Simulation summary

GaNdBaO4 [P2_12_12_1, orthorhombic] was studied in r2SCAN meta-GGA, where its atomic volume equals 14.8 Å^3/atom. Experimentally, it has a volume of 14.85 Å³/atom (diffraction).
Within r2SCAN meta-GGA, Au2La2Ge3 [Cmcm, orthorhombic] is found to have an ε2 at 3 eV excluding the intraband (Drude) term of 16 and an ε2 at 5 eV excluding the intraband (Drude) term of 8.6.
CsKSeS [P3m1] was studied in r2SCAN+rVV10, where its formation energy per atom equals -1.12 eV/atom.
Within r2SCAN + spin-orbit coupling, ZnMg2BaSe4 [Cmcm, orthorhombic] is found to have a r²SCAN energy gap with spin-orbit interaction of 2.20 eV.